Sc4GaN5 [R-3m] / GGA-PBEsol (remark: doubtful: the gap is so narrow that the bands may be inverted) / conduction-band effective mass: 0.29 m_0
ZrSi [Fm-3m], on the lattice of ZrAs / PW91 / electronic density of states near the Fermi level (within about 0.2 eV): 0.260 states/eV per atom / average Fermi velocity: 4.273 10⁵ m/s / Hill shear modulus: 43.96 GPa / Young's modulus E in the Hill approximation: 114.7 GPa / C11: 227.2 GPa / C12: 32.69 GPa
MoWS2Se2 [P-3m1], +1% axial strain in the [1-100] direction / r2SCAN+D3(BJ) / theoretical electronic band gap: 0.55 eV; vs experiment: MoWS2Se2 (alloy, P63/mmc): optical gap 1.74 eV (nanostructure, UV-Vis absorbance)
InGa3O6 [Pc] / GGA-PBEsol / ρ_calc: 6.891 g/cm^3 / average distance from each atom to its closest neighbor: 1.969 Å / lattice parameter a: 5.134 Å / unit-cell parameter b: 5.247 Å / lattice constant c: 9.091 Å / lattice parameter β (conventional cell): 124.3 degrees